Computed values

| compound | space group | functional | remark | result | measured |
|---|---|---|---|---|---|
| cubic perovskite BaCeO3 | - | DFT-HSE06 | - | calculated smallest direct gap 4.52 eV | BaCeO3 (Pnma): optical gap 3.1 eV (powder, onset of absorption edge, air-annealed, optical transmission) |
| RbCu3S2 | No. 164 | DFT-HSE06 | - | calculated smallest direct gap 2.79 eV; calculated band gap including spin-orbit coupling 2.48 eV | - |
| beta-GaSe | No. 194 | r2SCAN+rVV10 | - | calculated smallest direct gap 1.46 eV | smallest direct gap 1.97 eV (powder, diffuse reflectance) |
| CuAu-I ordered InGaAs2 | P-4m2 | DFT-HSE06 | - | calculated smallest direct gap 0.71 eV | Ga0.5In0.5As (alloy, F-43m): band gap 0.81 eV |
| PbGe(BO3)2 | No. 148 | DFT-HSE06 | - | calculated smallest direct gap 6.02 eV; calculated band gap including spin-orbit coupling 5.17 eV | - |
| CsYSe2 | No. 166 | DFT-HSE06 | - | calculated smallest direct gap 3.46 eV; calculated band gap including spin-orbit coupling 2.53 eV | - |
| langasite-type Ba3Zn3(TeO6)(PO4)2 | - | DFT-HSE06 | - | calculated smallest direct gap 5.12 eV; calculated band gap including spin-orbit coupling 5.05 eV; mass density 5.09 g/cm³; E_compound − E_competing phases -22 meV/atom | - |
| TmBiO3 | No. 73 | DFT-HSE06 | 4f levels left out | calculated smallest direct gap 3.26 eV; calculated band gap including spin-orbit coupling 2.98 eV | - |
| orthorhombic Li2NiO2 | - | r2SCAN+U | - | calculated smallest direct gap 2.58 eV | - |
| Bi2O2(TeO3) | Aem2 | DFT-HSE06 | - | calculated smallest direct gap 3.61 eV; calculated band gap including spin-orbit coupling 3.43 eV; mass density 7.63 g/cm³; E_compound − E_competing phases -44 meV/atom | band gap 3.21 eV, density 7.78 g/cm³ (smirnite, specific gravity) |
| Ba6SrHf(BO3)6 | No. 148 | DFT-HSE06 | - | calculated smallest direct gap 6.28 eV | - |
| Pr2W3O12 | No. 15 | DFT-HSE06 | 4f levels left out | calculated smallest direct gap 5.37 eV | - |
| Ti2Sn3O10 | No. 113 | DFT-HSE06 | - | calculated smallest direct gap 3.46 eV; calculated band gap including spin-orbit coupling 3.46 eV; mass density 5.98 g/cm³; E_compound − E_competing phases 31 meV/atom | - |
| Mg2ZnN2 | No. 139 | DFT-HSE06 | - | calculated smallest direct gap 1.43 eV | - |
| antifluorite Be2C | - | DFT-HSE06 | - | calculated smallest direct gap 5.17 eV; mass density 2.50 g/cm³; E_compound − E_competing phases -296 meV/atom | density 2.44 g/cm³ (ceramic, true specific gravity) |
| BaSrTi2O6 | I4mm | DFT-HSE06 | - | calculated smallest direct gap 3.34 eV | BaSrTi2O6 (alloy, Pm-3m): smallest direct gap 3.96 eV (film, optical transmittance) |